When NiAlSb (F-43m, No. 216) is calculated with r2SCAN meta-GGA (remark: without LO-TO splitting), the highest-frequency Γ mode without LO–TO splitting is 241 cm⁻¹. When BaBi2Se4 (R-3m) is calculated with rVV10 (remark: without LO-TO splitting), the highest-frequency Γ mode without LO–TO splitting is 164 cm⁻¹. We ran r2SCAN meta-GGA on Mg2SnO4 (Cmc21) (remark: without LO-TO splitting) and found that its highest-frequency Γ mode without LO–TO splitting is 703 cm⁻¹. When Ga3PAs2 (Imm2) is calculated with r2SCAN meta-GGA (remark: without LO-TO splitting), the highest-frequency Γ mode without LO–TO splitting is 359 cm⁻¹. We ran HSE06 hybrid DFT on MoRu3Co2 (P-6m2, No. 187) (remark: doubtful; without LO-TO splitting) and found that its highest-frequency Γ mode without LO–TO splitting is 288 cm⁻¹. We ran r2SCAN meta-GGA on In2Al2N3P (Cm, No. 8) (under uniaxial strain of +1.5% in the [001] direction, other dimensions fixed) (remark: without LO-TO splitting) and found that its highest-frequency Γ mode without LO–TO splitting is 676 cm⁻¹. We ran r2SCAN meta-GGA on In2Al3As3Bi2 (Imm2, No. 44) (remark: without LO-TO splitting) and found that its highest-frequency Γ mode without LO–TO splitting is 341 cm⁻¹. When KRhO2 (P-3m1, No. 164) is calculated with MACE-MPA-0 (machine-learned potential) (remark: without LO-TO splitting), the highest-frequency Γ mode without LO–TO splitting is 432 cm⁻¹. We ran PET-OMAD-S (machine-learned potential) on IrRhPt10 (I4/mmm, No. 139) (+3% biaxial strain in (001), no Poisson relaxation) (remark: without LO-TO splitting) and found that its highest-frequency Γ mode without LO–TO splitting is 188 cm⁻¹. When 2H delafossite CuAlO2 (uniaxial strain ∥ [1-100]: -1.5%) is calculated with DFT (PBEsol) (remark: without LO-TO splitting), the highest-frequency Γ mode without LO–TO splitting is 845 cm⁻¹. Measurements on unstrained CuAlO2 (rhombohedral delafossite, R-3m) find a highest zone-centre phonon of 767.2 cm⁻¹ (Raman spectroscopy). When CsYS2 (P6_3/mmc, No. 194) is calculated with SevenNet-l3i5 (machine-learned potential) (remark: without LO-TO splitting), the highest-frequency Γ mode without LO–TO splitting is 275 cm⁻¹. We ran SevenNet-0 (machine-learned potential) on WRuIrCu (Pmmm, No. 47) (remark: without LO-TO splitting) and found that its highest-frequency Γ mode without LO–TO splitting is 186 cm⁻¹.